Calculated properties

orthorhombic AlIrTa2 (space group Pmmm, No. 47) was studied in PET-OMat-S (machine-learned potential), where its Hill shear modulus equals 85.39 GPa, its Young's modulus E in the Hill approximation equals 224.9 GPa, its Poisson's ratio (Voigt–Reuss–Hill average) equals 0.317, its longitudinal acoustic velocity (polycrystalline average) equals 4.641 km/s, its transverse elastic wave velocity in the polycrystal equals 2.402 km/s and its elastic-constant Debye temperature TD equals 315.7 K.
Within rev-vdW-DF2, MoVSn2Se8 (space group P2/m) is found to have a V/N of 23.3 Å³ per atom.
Within r²SCAN+D3(BJ), monoclinic Al6Se5S (space group Cm, No. 8) is found to have a formation energy of -0.85 eV per atom.
tetragonal Pt2Co3W5 (space group P4/mmm, No. 123) was studied in DFT-PBEsol, where its near-Fermi-level density of states (DOS, window half-width ≈ 0.2 eV) equals 0.663 states/eV per atom.
2H-aluminium nitride was studied in DFT-PBEsol, where its elastic stiffness c33 equals 357.4 GPa, its elastic stiffness c44 equals 110.8 GPa, its Poisson's ratio (Voigt–Reuss–Hill average) equals 0.253, its Vickers hardness HV from an empirical formula equals 18.01 GPa, its longitudinal acoustic velocity (polycrystalline average) equals 10.54 km/s and its transverse elastic wave velocity in the polycrystal equals 6.059 km/s. In experiments on AlN (P63mc), the C33 is 395 GPa (wurtzite), the C44 is 118 GPa (hexagonal, single crystal, 298 K), the Poisson's ratio is 0.25 (hexagonal, ceramic), the Knoop hardness is 1200 kgf/mm², or 11.77 GPa (ceramic, 100 g load), the longitudinal speed of sound is 10.72 km/s (typical polycrystalline ceramic, density 3.23 g/cm3) and the transverse speed of sound is 6333 m/s (wurtzite).
Within rev-vdW-DF2, Ru2FeSn (space group Fm-3m) is found to have an elastic stiffness c12 of 166.7 GPa, an elastic stiffness c44 of 109.1 GPa, a maximum local spin moment of 3.053 μB, a Poisson's ratio (Voigt–Reuss–Hill average) of 0.313, a longitudinal acoustic velocity (polycrystalline average) of 5.624 km/s and a transverse elastic wave velocity in the polycrystal of 2.934 km/s. Experiment gives Ru2FeSn (Fm-3m) an ordered moment of 3.16 μB (for Fe, 15 K, neutron powder diffraction).
Within HSE06@PBE, cubic HgRbF3 (space group Pm-3m, No. 221) (biaxial ε∥ = +3%, (001) plane) is found to have a calculated band gap Eg of 2.39 eV.
Within PBE+U, triclinic CoRb6Ge2O8 (space group P-1, No. 2) is found to have a formation energy of -1.91 eV per atom.